Calculated properties

Q: What does r²SCAN give for ScRh₂PtB [P4/mmm]?
A: The volume is 14.0 Å³/atom.

Q: What does GFN1-xTB (tight binding) give for white tin (Sn) ((100) biaxial strain, ε = +0.8%) (remark: doubtful)?
A: The volume is 21.4 Å³/atom.
In experiments on unstrained Sn (I41/amd), the volume is 27.06 Å³/atom (298 K, diffraction).